Bi3O9ScV2 [C2/m, monoclinic] was studied in hybrid DFT (HSE06) (remark: doubtful: the run may have ended in a false, metastable or unconverged electronic or spin state), where its calculated band gap equals 0.0 eV.
Within DFT (PBEsol), C3Ge7Si6 [R3m, rhombohedral] (under an applied pressure of 6 GPa) is found to have a calculated band gap of 0.0 eV.
SiI3 [R-3] was studied in HSE06+D3 (remark: doubtful: two programs disagree under rev-vdW-DF2), where its average volume per atom equals 45 Å³ per atom. In experiments on it, the volume is 40.90 Å³/atom (173 K, diffraction).
Sb2Se2Te [R3m, rhombohedral] (shear strain of +2.4% between the [11-20] and [0001] directions) was studied in HSE06+D3, where its calculated band gap equals 0.6 eV.
Within DFT-LDA, HfMn4Zr [F-43m, cubic] (moments aligned ↑↑↓↓) (remark: doubtful) is found to have a maximum spin magnetic moment on a single atom of 0.001 μ_B.
D019 Fe3Ga [P63/mmc, hexagonal] (ε_biax = +3% in the (0001) plane, all other strains zero) was studied in AM05, where its electronic density of states near the Fermi level (within about 0.2 eV) equals 0.578 states/eV per atom, its degree of spin polarisation around E_F equals -42.23 % and its maximum spin magnetic moment on a single atom equals 2.274 μ_B. In the lab, unstrained Fe3Ga (Fm-3m) shows an ordered moment of 2.18 μB (for Fe, 298 K, site D).
Al2Au2Ba [P4/nmm, tetragonal] (under an applied pressure of 2 GPa) was studied in DFT (PBEsol), where its calculated band gap equals 0.0 eV.
Within PET-MAD-S 1.6 (machine-learned potential), AsCuGa2S2 [I-4m2, tetragonal] is found to have a VRH shear modulus G of 35.73 GPa, an E_VRH of 91.89 GPa, a C11 of 130.8 GPa, a C12 of 29.03 GPa, a C13 of 56.01 GPa and a C33 of 99.78 GPa.
Within rev-vdW-DF2, Al3GaN3Sb [P3m1, trigonal] is found to have a ΔE_f of -1.0 eV atom⁻¹.
VW2AlC2 [P63/mmc] was studied in PET-OMat-S (machine-learned potential), where its ΔE_f equals -0.2 eV atom⁻¹.
Within DFT (PBEsol), Li2RbSeTeTl [Pm, monoclinic] (+3% isotropic strain within the (001) plane) is found to have a directionally averaged hole effective mass (harmonic mean) of 0.499 m_e, a total energy per atom referenced to zero strain of 5.730 meV atom⁻¹ and a mean biaxial stress (tension positive) of 1.109 GPa.
Within WC, BiC2La6Sb [Fm-3m, cubic] is found to have an electronic density of states near the Fermi level (within about 0.2 eV) of 0.742 states/eV per atom, a VRH shear modulus G of 41.22 GPa, an E_VRH of 103.1 GPa, a C11 of 138.2 GPa, a C12 of 34.13 GPa and a C44 of 35.25 GPa.
Within DFT (r2SCAN), CdHgSTe [R3m, rhombohedral] (+2% isotropic strain within the (0001) plane) is found to have a total energy per atom referenced to zero strain of 5.213 meV atom⁻¹ and a mean biaxial stress (tension positive) of 1.429 GPa.
Within hybrid DFT (HSE06), InGa2B3As6 [P3m1] is found to have a calculated band gap of 0.0 eV.
Within DFT (PBEsol), GeHf2O8Si [Pmma, orthorhombic] is found to have an average volume per atom of 11 Å³ per atom.
Within DFT (PBEsol), GeRh8 [I4/mmm, tetragonal] (-3% isotropic strain within the (110) plane) is found to have an average volume per atom of 13 Å³ per atom.
CoCu7 [P-6m2, hexagonal] was studied in SevenNet-l3i5 (machine-learned potential), where its bulk modulus equals 185 GPa.
Within optB88-vdW, CdHg2MgSe4 [P3m1, trigonal] (-2% isotropic strain within the (0001) plane) is found to have a calculated band gap of 0.0 eV.
Within DFT (PBEsol), Cd2Li2RbTe4Tl [C222, orthorhombic] is found to have a ρ_calc of 5.785 g cm⁻³, a mean nearest-neighbour distance of 3.012 Å, a length of lattice vector a of 6.323 Å, a lattice parameter b of 14.92 Å, a c lattice constant of 6.322 Å and an average distance from the Tl site to its 8 nearest neighbors of 3.737 Å.
Within PET-OMAD-S (machine-learned potential), GeSe2SnY4 [P2/m, monoclinic] is found to have a bulk modulus of 67 GPa.
Within DFT (r2SCAN), Al5Co4Mo [P4/mmm, tetragonal] (-2% isotropic strain within the (100) plane) is found to have a total energy per atom referenced to zero strain of 8.910 meV atom⁻¹ and a mean biaxial stress (tension positive) of -5.818 GPa.
C2H10N2O5 [P21212] (+2.4% biaxial strain in the (100) plane, other dimensions held) was studied in r²SCAN+D3(BJ), where its total energy per atom referenced to zero strain equals 1.986 meV atom⁻¹ and its mean biaxial stress (tension positive) equals 1.587 GPa.
Within DFT (PBEsol), Hf2RuTi [P4/mmm, tetragonal] (-1.5% isotropic strain within the (001) plane) (remark: doubtful) is found to have a total energy per atom referenced to zero strain of 5.798 meV atom⁻¹.
Within PET-OMAD-S (machine-learned potential), HgTe2Zn [P63mc, hexagonal] is found to have an average volume per atom of 31 Å³ per atom.
Within DFT (PBEsol), Cd4HfSc3 [P4/mmm, tetragonal] is found to have a bulk modulus of 84 GPa.
BaCaCoMnO5 [I4/mmm, tetragonal] (uniaxial strain ∥ [001]: +2%, transverse dimensions constant) was studied in optPBE-vdW, where its electronic density of states near the Fermi level (within about 0.4 eV) equals 0.541 states/eV per atom, its degree of spin polarisation around E_F equals -37.80 % and its maximum spin magnetic moment on a single atom equals 3.074 μ_B.
Within HSE06+D3(BJ), O6P4S [P21/c, monoclinic] (under an applied pressure of 1 GPa) is found to have a calculated minimum direct band gap of 4.511 eV and a directionally averaged hole effective mass (harmonic mean) of 0.806 m_e.
ScTi2MnO6 [R3] was studied in DFT (PBEsol) (remark: doubtful), where its average volume per atom equals 11 Å³ per atom.
ReS4Se2V2 [P3m1, trigonal] (at the lattice parameters of Ta2ReS4Se2) was studied in HSE06+D3(BJ), where its net magnetic moment μ equals 0.3 μ_B/atom.
BrClI4Zr2 [Pm, monoclinic] (under an applied pressure of 1.5 GPa) was studied in r²SCAN+D3(BJ), where its maximum first-shell I–neighbour separation r_max equals 2.918 Å and its relative volume variation equals -8.891 %.
MgMoN2 [P63/mmc, hexagonal] (+3% isotropic strain within the (0001) plane) was studied in DFT (PBEsol), where its average volume per atom equals 10 Å³ per atom. In experiments on unstrained MgMoN2 (P63/mmc), the volume is 9.68 Å³/atom (298 K, diffraction).
Within hybrid DFT (HSE06), Cd3HgTe4 [Pc, monoclinic] is found to have an average volume per atom of 35 Å³ per atom.